DFT results

Compound, Symmetry, System, observed, Functional, Formation energy [eV per atom]
Al2Ti5N3, R-3m, no spin, -, DFT-r2SCAN, -1.42
Sc2VPd9, "P4/mmm, tetragonal", -, -, DFT-r2SCAN, -0.68
Ba5P2O2, Ima2, -, -, r2SCAN+rVV10, -1.95
Sc8ReAu2, "C2/m, monoclinic", -, -, DFT-r2SCAN, -0.43
Ba2Cr2Ti4O13, "C2/m, monoclinic", -, -, r2SCAN+U, -3.15
CaAg2Zn3, Cmmm, -, -, DFT-r2SCAN, -0.23
Li3Cu4CoO8, "C2/m, monoclinic", -, -, DFT-r2SCAN, -1.23
Cr3(PO4)2, "P21/c, monoclinic", -, -, r2SCAN+U+rVV10, -2.27
ScMoB2, Amm2, -, -, DFT-r2SCAN, -0.62
KV2Te3, "P21/m, monoclinic", -, -, r2SCAN+rVV10, -0.71
Sc4ZrN4, "I4/m, tetragonal", -, -, DFT-r2SCAN, -1.89
TlAg3Cu4Al8Te16, "P1, triclinic", no spin, -, HSEsol, -0.43
RbGd2Se6, "Immm, orthorhombic", -, -, DFT-r2SCAN, -1.44
ScHf3Si4, Pm, -, -, DFT-r2SCAN, -0.85
CrSn(PO4)2, "P21/m, monoclinic", -, -, r2SCAN+U, -2.26
Ti4InN, "C2/m, monoclinic", -, -, DFT-r2SCAN, -0.79
Zn2Fe3CrO8, "R-3m, rhombohedral", -, -, r2SCAN+U, -1.84
Nb3SeS3, P21/m, -, -, DFT-r2SCAN, -1.24
Mg7Hg8AlO16, "C2/m, monoclinic", -, -, r2SCANh, -1.69
A15 Mo3Ga, -, -, "formation enthalpy = -66.4 kJ/mol (powder, high-temperature direct synthesis calorimetry)", DFT-r2SCAN, -0.19
tetragonal SrTiO3, -, -, SrTiO3 (Pm-3m): formation enthalpy = -1672.4 kJ/mol (298 K), DFT-HSE06, -3.27
CeMoF6, "Fm-3m, cubic", -, -, r2SCAN+U, -3.53
Th2Mn12P7, "P-6, hexagonal", -, -, DFT-r2SCAN, -0.72
LuAgSb2, "P4/nmm, tetragonal", -, -, DFT-r2SCAN, -0.57
Sr2AgScO4, P21/c, -, -, DFT-r2SCAN, -2.70
DyGa, "Cmcm, orthorhombic", -, -, r2SCAN+rVV10, -0.76
In2AsSe, "P4/mmm, tetragonal", -, -, DFT-r2SCAN, -0.41
CdGa2GeN4, "I-42m, tetragonal", -, -, DFT-r2SCAN, -0.33
Ba2Sc2O5, "Ima2, orthorhombic", -, -, DFT-r2SCAN, -3.41
Ti4MoBC4, "I4/m, tetragonal", -, -, DFT-r2SCAN, -0.79
VSi28C3, I-43m, -, -, B3LYP, 0.22
La2Ga2Ge, Cmcm, -, -, DFT-r2SCAN, -0.87